Computed values

1. tetragonal PbFe<sub>2</sub>SrO<sub>6</sub> [P4/mmm, no. 123], at 2 GPa: DFT (LDA) total magnetic moment per atom 0.64 μB/atom
2. tetragonal TiZrCa<sub>2</sub>O<sub>6</sub> [P4mm, no. 99]: DFT (PBE) (remark: doubtful) electron band mass 0.88 mₑ
3. orthorhombic BiInAg [Imm2, no. 44], +2% uniaxial strain along [010]: DFT (r2SCAN) V/N 25.2 Å³/atom
4. monoclinic ordered Ga<sub>0.25</sub>Al<sub>0.75</sub>N [Cm, no. 8], Cm order with 46% unlike pairs: hybrid DFT (HSE06) (remark: doubtful: it includes the strain energy of another functional's geometry) ΔE vs. Pm order -0.831 meV atom⁻¹
5. LaLuO2S [P3m1], -0.75% biaxial strain in the (0001) plane: GW (G₀W₀@PBE) (remark: doubtful) theoretical E<sub>g</sub> (direct) 3.956 eV
6. tetragonal Al<sub>4</sub>Sr [I4/mmm, no. 139], +1.5% uniaxial strain along [001]: revPBE+D3(BJ) strain energy 1.787 meV atom⁻¹, tension-positive uniaxial stress 1.719 GPa
7. FeNiB2 [Amm2], +0.75% shear strain between [001] and [010]: SevenNet-0 (machine-learned potential) strain energy 0.112 meV atom⁻¹, shear stress τ 0.593 GPa
8. zinc blende manganese mononitride: DFT (PBE) (remark: doubtful: so small a gap may close between the k-points) theoretical electronic band gap 0.04 eV
9. SnHfS<sub>2</sub>Se<sub>2</sub>, free-standing 2D crystal, +1% uniaxial strain in its plane, at right angles to a shortest lattice vector: DFT (r2SCAN) (remark: doubtful) ionization potential 6.31 eV
10. rhombohedral ordered In<sub>0.6</sub>Ga<sub>0.4</sub>As [R3m, no. 160], -0.8% biaxial strain in the (11-20) plane: DFT (PBEsol) V/N 25.8 Å³/atom
11. trigonal ordered Si<sub>0.5</sub>Sn<sub>0.5</sub> [P-3m1, no. 164]: DFT (PBEsol) DOS within ~0.2 eV of E<sub>F</sub> 0.301 states/eV per atom, G<sub>Hill</sub> 19.24 GPa, Young's modulus (Voigt–Reuss–Hill average) 51.76 GPa, elastic stiffness constant C<sub>11</sub> 71.61 GPa, elastic stiffness constant C<sub>12</sub> 46.20 GPa, elastic stiffness constant C<sub>13</sub> 38.55 GPa
12. rhombohedral Cu<sub>3</sub>InO<sub>2</sub> [R-3m, no. 166]: DFT (PBE) DOS within ~0.2 eV of E<sub>F</sub> 0.073 states/eV per atom
13. orthorhombic LiAuCsCl<sub>3</sub> [Ama2, no. 40]: DFT (PBE) electron band mass 1.24 mₑ
14. 19H-silicon carbide: PET-OMat-S (machine-learned potential) V/N 10.5 Å³/atom; vs measured: volume = 10.34 Å³/atom (diffraction)
15. rhombohedral Ru<sub>2</sub>BiNaO<sub>6</sub> [R3, no. 146]: MACE-MPA-0 (machine-learned potential) G<sub>Hill</sub> 41.97 GPa, Young's modulus (Voigt–Reuss–Hill average) 113.0 GPa, relative energy vs. the P4mm polymorph -61.36 meV atom⁻¹, isotropic Poisson ratio (VRH) 0.346, polycrystalline longitudinal sound velocity 4.947 km/s, shear sound speed (polycrystalline) 2.398 km/s
16. cubic MoTi [Pm-3m, no. 221]: DFT (r2SCAN) DOS within ~0.2 eV of E<sub>F</sub> 1.570 states/eV per atom, Fermi velocity averaged over the Fermi surface 4.637 10⁵ m/s
17. NiZr [Pm-3m]: PET-OMat-S (machine-learned potential) E<sub>form</sub> -0.36 eV/atom; vs measured: NiZr (Cmcm): formation enthalpy = -97.1 kJ/mol (powder, calorimetry)
18. Ti2Fe4SnC [P4/mmm], -2.4% biaxial strain in the (100) plane: DFT (r2SCAN) V/N 11.3 Å³/atom
19. Bi3AsSeSTe4, sheet, on the lattice of Bi3SbSeSTe4: DFT (LDA) theoretical electronic band gap 0.61 eV
20. rhombohedral VIrO<sub>3</sub> [R3c, no. 161]: SCAN (remark: not the ground state; doubtful: it includes the strain energy of another functional's geometry) E<sub>form</sub> -1.64 eV/atom
21. Fe3Al [Fm-3m]: PET-OMat-S (machine-learned potential) G<sub>Hill</sub> 48.29 GPa, Young's modulus (Voigt–Reuss–Hill average) 128.9 GPa, elastic stiffness constant C<sub>11</sub> 140.8 GPa, elastic stiffness constant C<sub>12</sub> 124.7 GPa, elastic stiffness constant C<sub>44</sub> 124.8 GPa, isotropic Poisson ratio (VRH) 0.335; vs measured: Young's modulus = 141 GPa (D03, 298 K), C11 = 171 GPa (298 K), C12 = 131 GPa (298 K), C44 = 131 GPa (298 K)
22. baddeleyite-type TaNO, -3.6% uniaxial strain along [001]: PBE0@PBE theoretical E<sub>g</sub> (direct) 3.883 eV; vs measured: unstrained TaNO (P21/c): smallest direct gap = 2.67 eV (powder, optical)
23. orthorhombic Sn<sub>2</sub>GeSiO<sub>8</sub> [Pmmm, no. 47]: DFT (PBE) electron band mass 0.20 mₑ
24. LiNbO3 [P4mm]: DFT (PBEsol) a-axis length 3.897 Å, lattice constant c 4.076 Å, ρ<sub>calc</sub> 3.966 g/cc, ⟨d<sub>NN</sub>⟩ 1.925 Å, d<sub>min</sub>(O–first shell) 1.792 Å, longest O–X distance (X = first-shell neighbor) 2.086 Å; vs measured: LiNbO3 (trigonal, R3c): density = 4.64 g/cm³ (X-ray density)